Simulation summary

Ra2AcNbO6 [R-3]; DFT-HSE06; volume: 17.2 Å³ per atom
CdHgAsBr [P2/m]; r2SCAN+rVV10; volume: 29.3 Å³ per atom
Ti₂HfN₃Cl₃ [Aea2]; r2SCAN+rVV10; volume: 18.6 Å³ per atom
CoPt intermetallic [P6₃/mmc]; DFT-PBE; volume: 13.7 Å³ per atom; vs experiment: CoPt (P4/mmm): volume = 13.34 Å³/atom (diffraction)
LuFe₃Co₂ intermetallic [P6/mmm]; DFT-r2SCAN; volume: 14.1 Å³ per atom
ZrUBaCsO₆ [P4̄2₁m]; DFT-r2SCAN; volume: 15.9 Å³ per atom
monoclinic sodium hexafluoroscandate; DFT-PBE; volume: 13.8 Å³ per atom; vs experiment: volume = 13.20 Å³/atom (diffraction)
CrU₂N₃ (chromium uranium nitride) [Immm]; DFT-r2SCAN; volume: 13.0 Å³ per atom
Ni₃Ta₃BP₂ [P6̄]; DFT-r2SCAN; volume: 12.2 Å³ per atom
PbU2O4Cl4 [C2/m]; r2SCAN+rVV10; volume: 22.6 Å³ per atom
La₃Rb₂AsS₄ [R3̄m]; r2SCAN+rVV10; volume: 30.2 Å³ per atom
Cs₃Ag₂Te₆ (cesium silver telluride) [I4/mmm], nonmagnetic calculation; r2SCAN+rVV10; volume: 37.0 Å³ per atom
KNi₅Ge₃ (potassium nickel germanide) [Cmcm]; DFT-r2SCAN; volume: 15.1 Å³ per atom
BaMgSn intermetallic [P4/nmm]; r2SCANh; volume: 33.2 Å³ per atom
CeTi₂B₆ (cerium titanium boride) [P6/mmm]; DFT-PBE; volume: 9.7 Å³ per atom
CsCdSbSe3 [Ama2]; DFT-r2SCAN; volume: 34.0 Å³ per atom
Au₄P₂S₆ [P1̄]; optB86b-vdW; volume: 22.6 Å³ per atom
Cs2O [R-3m]; DFT-PBE; volume: 39.7 Å³ per atom; vs experiment: volume = 33.10 Å³/atom (diffraction)
tetragonal spinel V₂MnO₄ [I4₁/amd]; DFT-r2SCAN; volume: 10.8 Å³ per atom; vs experiment: V2MnO4 (Fd-3m): volume = 11.04 Å³/atom (diffraction)
Mg2FeTcO6 [R3]; r2SCAN+U; volume: 10.3 Å³ per atom
Cs₃NiO₄ [P1̄]; r2SCAN+U; volume: 22.5 Å³ per atom
Re4PdAl3 [P4/mmm]; DFT-PBE; volume: 14.4 Å³ per atom
gallium orthovanadate (GaVO₄) [Cmcm], nonmagnetic calculation; DFT-r2SCAN; volume: 11.4 Å³ per atom
La2Au2In [P4/mbm]; DFT-r2SCAN; volume: 26.8 Å³ per atom
Rb₂HgPdF₆ (rubidium mercury palladium fluoride) [I4/m]; DFT-r2SCAN; volume: 17.9 Å³ per atom
TaAu₂I₂F₅ [P1̄]; r2SCAN+rVV10; volume: 22.5 Å³ per atom
lithium chromate(V) (Li₃CrO₄) [Pmn2₁]; r2SCAN+U; volume: 10.4 Å³ per atom
tetrasodium silicate (Na₄SiO₄) [P4̄3n]; DFT-HSE06; volume: 12.2 Å³ per atom; vs experiment: Na4SiO4 (P-1): volume = 12.71 Å³/atom (diffraction)
PdGe₂ (palladium germanide) [Pa3̄]; DFT-PBE; volume: 19.1 Å³ per atom
NaSrCdBi intermetallic [F4̄3m]; DFT-r2SCAN; volume: 31.1 Å³ per atom
PdSiBr₈ [P1̄]; r2SCAN+rVV10; volume: 29.9 Å³ per atom
Bi₆Ca₃Te₂Cl₈ [R3̄m]; r2SCAN+rVV10; volume: 31.4 Å³ per atom